DyCuGe [P63mc] / r2SCAN+D4 / ΔE_f -0.77 eV per atom
Ba8Sn4S15 [Pca21] / r2SCAN+rVV10 / ΔE_f -1.75 eV per atom
CuAl2-type Zr2Ni / MS2 / ΔE_f -0.31 eV per atom; vs lab value: formation enthalpy = -93.61 kJ/mol (298 K, direct synthesis calorimetry)
Ca3Fe2Si3O12 [Ia-3d] / MS2 / ΔE_f -2.66 eV per atom; vs lab value: formation enthalpy = -5770 kJ/mol (andradite, 298 K, optimized from reaction equilibria, phase equilibria)
B2 TiNi [Pm-3m] / PBE+D3 / ΔE_f -0.37 eV per atom; vs lab value: formation enthalpy = -15.9 kcal/mol (CsCl type, 298 K)
D019 LaAl3 / PET-OMATPES (a learned potential that was trained on r2SCAN), at its own relaxed structure and not DFT's / ΔE_f -0.48 eV per atom; vs lab value: formation enthalpy = -176 kJ/mol (powder, direct calorimetry)
1T-VSe2 [P-3m1] / vdW-DF-cx / ΔE_f -0.72 eV per atom
delta-Y2S3 [P21/m] / SCAN / ΔE_f -2.41 eV per atom; vs lab value: formation enthalpy = -1180 kJ/mol, or -2.446 eV/atom (298 K)
In2Te3 [Imm2] / revPBE+D3 / ΔE_f -0.22 eV per atom; vs lab value: In2Te3 (F-43m): formation enthalpy = -47 kcal/mol, or -0.408 eV/atom (298 K)
NaI [Fm-3m] / r2SCAN+rVV10, corrected for spin-orbit coupling / ΔE_f -1.46 eV per atom; vs lab value: formation enthalpy = -69 kcal/mol (rock salt)
Nb2AlC MAX phase / r2SCAN0 / ΔE_f -0.70 eV per atom
cubic SiP2O7 [Pa-3] / optB88-vdW / ΔE_f -2.38 eV per atom
rock-salt LiCl [Fm-3m] / MACE-MPA-0 (a learned potential that was trained on PBE), at its own relaxed structure and not DFT's / ΔE_f -1.81 eV per atom; vs lab value: formation enthalpy = -97.7 kcal/mol (single crystal, 298 K)
Li3NiCoMnO6 [C2] / r2SCAN0 / ΔE_f -2.00 eV per atom
CuHg(SeO3)2 [P21/c] / rev-vdW-DF2 / ΔE_f -0.72 eV per atom
otavite (CdCO3) [R-3c] / PET-MAD (a learned potential that was trained on r2SCAN), at its own relaxed structure and not DFT's / ΔE_f -1.51 eV per atom; vs lab value: formation enthalpy = -178.2 kcal/mol (298 K)
Nd3Ga3Ge2O10S3 [P-62c] / HSE06+D3 / ΔE_f -2.31 eV per atom
TbScO3 [Pnma] / vdW-DF3-opt2 / ΔE_f -3.79 eV per atom
C-type La2O3 / HSE06+D3 / ΔE_f -3.59 eV per atom; vs lab value: La2O3 (P-3m1): formation enthalpy = -1794.1 kJ/mol, or -3.7189 eV/atom (298 K)
C15 NdIr2 / rev-vdW-DF2 / ΔE_f -0.72 eV per atom; vs lab value: formation enthalpy = -202.8 kJ/mol (powder, direct synthesis calorimetry)
thortveitite-type Mn2P2O7 / r2SCAN / ΔE_f -2.34 eV per atom
KSb5S8 [Pc] / r2SCAN+D4 / ΔE_f -0.48 eV per atom
lawsonite (CaAl2Si2O7(OH)2·H2O) [Cmcm] / optB88-vdW / ΔE_f -2.55 eV per atom; vs lab value: formation enthalpy = -1165.2 kcal/mol for CaAl2Si2O8(H2O)2 (lawsonite, 298 K)
thenardite (Na2SO4) [Fddd] / HSE06 / ΔE_f -1.88 eV per atom; vs lab value: formation enthalpy = -1384.5 kJ/mol (298 K)